At the r2SCAN+SOC level, trigonal dititanium nitride [P-3m1, #164] (lattice fixed to that of Hf₂N) (remark: doubtful: a control may not isolate what it is meant to, or may not be quite as described) shows a D(E) averaged from about 0.2 eV below to about 0.2 eV above EF of 0.848 states/eV per atom.

At the DFT (r2SCAN) level, Pb2SnSSe2 [Imm2] shows an atomic volume of 28.0 Å3/atom.

According to r2SCAN+rVV10, In2SnF4 [I4/mmm] has an atomic volume of 18.0 Å3/atom.

At the DFT (PBEsol) level, CdBe3S4 [R3m] (at 0.5 GPa) shows a computed VBM–CBM gap of 1.76 eV.

At the DFT (PBEsol) level, tetragonal Zr₂TiVN₄ [I4/mmm, #139] (remark: not the ground state) shows an atomic volume of 10.6 Å3/atom.

According to DFT (PBEsol), cubic LiTaPtCd [F-43m, #216] has a formation energy from the elements of -0.30 eV per atom.

According to MACE-MPA-0 (machine-learned potential), rhombohedral In₄BP₄Sb [R3m, #160] (P = 3 GPa) has an atomic volume of 24.3 Å3/atom.

At the DFT (r2SCAN) level, BSi2As [I-42d] (-0.75% biaxial strain in the (001) plane) (remark: without LO-TO splitting) shows a highest Γ-point phonon frequency of 766 cm-1.

At the MACE-MPA-0 (machine-learned potential) level, trigonal Cs₆OTe₂ [P-3m1, #164] shows a formation energy from the elements of -1.06 eV per atom.

At the WC level, cubic indium(III) arsenide [Pa-3, #205] shows an atomic volume of 26.1 Å3/atom. As measured, InAs (F-43m) has a volume of 27.79 Å³/atom (diffraction).

At the DFT (r2SCAN) level, tetragonal CaNiGeSi₂ [I4mm, #107] shows a D(E) averaged from about 0.2 eV below to about 0.2 eV above EF of 0.268 states/eV per atom, a ħω_p (directional average) of 4.538 eV, a free-carrier plasma energy in the ab plane of 4.906 eV, a ħω_p,c of 3.693 eV, a direction-averaged ρλ of 17.45 10⁻¹⁶ Ω m² and a basal-plane resistivity scaling figure of merit (ρ0λ) of 15.73 10⁻¹⁶ Ω m².

At the r2SCAN+D3(BJ) level, 4Hb-tantalum(IV) sulfide (ε_biax = -2.25% in the (11-20) plane, all other strains zero) shows a D(E) averaged from about 0.4 eV below to about 0.4 eV above EF of 0.489 states/eV per atom, a strain energy of 8.861 meV atom⁻¹ and an average in-plane stress (σxx + σyy)/2 (tensile > 0) of -3.484 GPa.